Simulation summary

r2SCAN+rVV10 run on InSbSe3 (space group Cmc2_1) (remark: without LO-TO splitting) finished: highest optical phonon frequency at Γ = 225 cm-1
r2SCAN with spin–orbit coupling run on anti-Ruddlesden–Popper Ba4As2O (space group I4/mmm), mobile holes (h⁺) (remark: The undoped crystal's own electrons and holes change the coefficient by 10 μV/K or more up to 10¹⁸ per cm³ at 900 K, and the second set's often at heavier doping and lower temperature too. Those values hang on the gap, and on giving electrons and holes the same relaxation time. r2SCAN usually makes a gap too narrow. HSE06 gives these bands a gap of 1.13 eV) finished: thermopower S with 1e+18 carriers/cm³ at 300 K = 401 μV K⁻¹, thermopower S with 1e+19 carriers/cm³ at 300 K = 214 μV K⁻¹, thermopower S with 1e+20 carriers/cm³ at 300 K = 92 μV K⁻¹, thermopower S with 1e+21 carriers/cm³ at 300 K = 67 μV K⁻¹
DFT (r2SCAN) run on tetragonal perovskite lead(II) titanate, at 300 K finished: a-axis lattice thermal conductivity = 6.7 W/(m·K), lattice thermal conductivity κl in the b direction = 6.7 W/(m·K), κph ∥ c = 3.7 W/(m·K) [experimental value: thermal conductivity = 5.03 W/(m K) (300 K), thermal conductivity = 2 W/(m K) (single crystal)]
hybrid DFT (HSE06) run on CrAgF4 (space group P2_1/c) finished: high-frequency dielectric constant ε∞ = 2.70, n = 1.64, double refraction = 0.059, optical reflectivity at photon energies below Eg = 0.059, clamped-ion polarisability = 6.66 Å³ per formula unit
HSE06 with spin–orbit coupling run on ScSrSi4N7 (space group P6_3mc), mobile holes (h⁺) finished: thermopower S with 1e+18 carriers/cm³ at 600 K = 750 μV K⁻¹, thermopower S with 1e+19 carriers/cm³ at 600 K = 552 μV K⁻¹, thermopower S with 1e+20 carriers/cm³ at 600 K = 353 μV K⁻¹, thermopower S with 1e+21 carriers/cm³ at 600 K = 154 μV K⁻¹
DFT (r2SCAN) run on InBiLa2O7 (space group Imma), at 300 K finished: lattice component of thermal conductivity (κl) = 4.8 W/(m·K), isotopically pure lattice thermal conductivity = 4.8 W/(m·K), lattice thermal conductivity of a polycrystal with 100 nm grains = 2.9 W/(m·K), phonon thermal diffusivity Dph = 2.1 mm²/s, CV/V = 2.31 MJ/(m³ K), heat-capacity-weighted anharmonic phonon linewidth as a percentage of frequency = 3.0
DFT (r2SCAN) run on Ni3B (space group Pnma) finished: per-axis rms displacement of Ni atoms from equilibrium at 0 K = 0.039 Å, per-axis rms displacement of B atoms from equilibrium at 0 K = 0.060 Å
DFT (r2SCAN) run on Nb2B3 (space group Cmcm), at 300 K finished: third-order anharmonic force in classically sampled thermal configurations as a percent of the harmonic force = 12, 4ph percentage of the scattering rate of heat-carrying modes = 3, percent of lattice heat conduction due to interband phonon tunneling = 0.00
DFT (r2SCAN) run on Cu2BaSi2O7 (space group Pnma), at 600 K finished: frequency at 50% cumulative lattice thermal conductivity = 56 cm-1, frequency at 90% cumulative lattice thermal conductivity = 287 cm-1
hybrid DFT (HSE06) run on SrAsO3 (space group P1) finished: high-frequency dielectric constant ε∞ = 2.88, n = 1.70, double refraction = 0.050, optical reflectivity at photon energies below Eg = 0.067, clamped-ion polarisability = 7.73 Å³ per formula unit
r2SCAN with spin–orbit coupling run on HgCd4S5 (space group R3m) (remark: The undoped crystal's own electrons and holes change the coefficient by 10 μV/K or more up to 10¹⁸ per cm³ at 900 K, and the second set's often at heavier doping and lower temperature too. Those values hang on the gap, and on giving electrons and holes the same relaxation time. r2SCAN usually makes a gap too narrow. HSE06 gives these bands a gap of 1.54 eV) finished: Seebeck coefficient along a at zero doping and T = 600 K = -561 μV K⁻¹, Seebeck coefficient along a at zero doping and T = 900 K = -374 μV K⁻¹, intrinsic Scc(600 K) = -805 μV K⁻¹, intrinsic Scc(900 K) = -526 μV K⁻¹
DFT (r2SCAN) run on lithium cadmium borate (space group P-1), at 600 K finished: frequency at 50% cumulative lattice thermal conductivity = 52 cm-1, frequency at 90% cumulative lattice thermal conductivity = 154 cm-1